Computed values

[r²SCAN] Si₃C in Imm2: cell volume per atom = 15 Å3/atom
[PET-OMAD-S (machine-learned potential)] TaW₃Ag in Cm: cell volume per atom = 16 Å3/atom
[SevenNet-l3i5+D3(BJ) (machine-learned potential)] LiBiCl₄ in C2/m: cell volume per atom = 26 Å3/atom
[MEAM (force field)] bcc Fe in Im3̄m: cell volume per atom = 12 Å3/atom [expt.: volume = 11.70 Å³/atom (8 K, diffraction)]
[LDA] In₄GaSb₅ in Imm2: cell volume per atom = 33 Å3/atom
[PBEsol] KLiTiN₂ in P4̄m2: cell volume per atom = 15 Å3/atom
[SevenNet-l3i5 (machine-learned potential)] Hf₂ZrScSi₂Ge₂ in Pm: cell volume per atom = 18 Å3/atom
[PET-OMat-S (machine-learned potential)] LuBiV₂O₈ in I4̄: cell volume per atom = 12 Å3/atom